Simulation summary

HSE06 hybrid DFT predicts that ZnSb2O6 (space group P42/mnm) (on the r2SCAN structure) has a calculated bandgap energy of 2.8 eV. In experiments on ZnSb2O6 (P42/mnm), the band gap is 3.35 eV (powder, UV-vis diffuse reflectance).
r²SCAN+U gives dolerophanite (Cu2O(SO4)) a spin magnetic moment of Cu of 0.70 μ_B. In experiments on Cu2O(SO4) (C2/m), the ordered moment is 0.86 μB (monoclinic dolerophanite, for Cu, 1.5 K, neutron powder diffraction).
r2SCAN meta-GGA predicts that orthorhombic Sb2Se3 (space group Pnma) has an energy required to separate the solid into free neutral atoms of 2.82 eV per atom. In the lab, Sb2Se3 (Pnma) shows a cohesive energy of 2.82 eV per atom (heats of formation).
B3LYP gives GaAs a C33 of 106 GPa, a C44 of 56.8 GPa and a C66 of 56.8 GPa. When it is measured, the C44 is 59 GPa (zincblende).
revPBE+D3 predicts that kesterite Cu2ZnGeS4 has a cell length a of 5.258 angstrom and a lattice parameter c of 10.449 angstrom. In the lab, it shows a = 5.342, c = 10.51 Å (X-ray diffraction).
PBE0 predicts that ScAlO3 perovskite has a mean atomic volume of 9 Å³ per atom. In the lab, it shows a volume of 9.30 Å³/atom (293 K, diffraction).
PBE0 predicts that LiMgPO4 (space group Pnma) has a calculated minimum direct band gap of 8.34 eV.
MACE-MPA-0 (a learned potential that was trained on PBE), at its own relaxed structure and not DFT's gives CsCl-type ZrRu a formation enthalpy of -0.6 eV per atom. When it is measured, the formation enthalpy is -137 kJ/mol (calorimetry).
vdW-DF2 gives monoclinic PbCrO4 a mean atomic volume of 16 Å³ per atom. When it is measured, the volume is 14.67 Å³/atom (diffraction).
HSE06 hybrid DFT gives half-Heusler HoNiSb (on the r2SCAN structure) (remark: 4f levels left out) a calculated minimum direct band gap of 1.54 eV.
PBE0 gives B2 RhAl a mean atomic volume of 13 Å³ per atom.
MS2 predicts that H-phase Ti2CS has a C33 of 382 GPa, a C44 of 172 GPa and a C66 of 127 GPa.
revPBE+D3 predicts that Ta4AlC3 MAX phase (remark: the same as without the splitting, since it is a metal in revPBE+D3) has a frequency of the highest optical mode at Γ with LO–TO splitting of 701 cm^-1.
r2SCAN meta-GGA gives HoRh2 (space group #227) a cell length a of 7.461 angstrom. In the lab, it shows a = 7.426 Å (C15 Cu2Mg type).
r²SCAN+D3 gives double perovskite Ca2AlTaO6 a cell length a of 5.345 angstrom, a unit-cell parameter b of 5.406 angstrom, a lattice parameter c of 9.269 angstrom and a crystallographic angle β of 125.07 deg.
B3LYP gives tetragonal spinel LiZnNbO4 a formation enthalpy of -2.5 eV per atom.
DFT (PBEsol) predicts that CsCl-type ScCu has a cell length a of 3.211 angstrom. In the lab, it shows a = 3.257 Å (experimental lattice constant quoted from earlier work).
evGW0 gives CdMoTeO6 (space group #113) (on the r2SCAN+rVV10 structure) a calculated minimum direct band gap of 5.33 eV. Experiment gives it a band gap of 3.59 eV (tetragonal).
r²SCAN+rVV10 gives Pd2Al (space group Pnma) a mean atomic volume of 14 Å³ per atom.
optB86b-vdW gives HgCl2 (space group #62) a mean atomic volume of 27 Å³ per atom. In experiments on HgCl2 (Pnma), the volume is 27.37 Å³/atom (diffraction).
rev-vdW-DF2 predicts that antifluorite Be2B (space group #225) has a formation enthalpy of 0.0 eV per atom. In experiments on Be2B (Fm-3m), the formation enthalpy is -16.7 kcal/mol (298 K).
r2SCAN meta-GGA predicts that HfAu (space group #129) has a mean atomic volume of 19 Å³ per atom.
B3LYP predicts that cubic SrF2 (space group Fm-3m) has a formation enthalpy of -4.3 eV per atom. In experiments on it, the formation enthalpy is -290.9 kcal/mol (CaF2 type, 298 K).
DFT-LDA predicts that CuP2 (space group P21/c) has a cell length a of 5.685 angstrom, a unit-cell parameter b of 4.722 angstrom, a lattice parameter c of 7.375 angstrom and a crystallographic angle β of 112.67 deg. Measurements on it find a = 5.8, b = 4.806, c = 7.526 Å (X-ray diffraction, on the paper's own axes).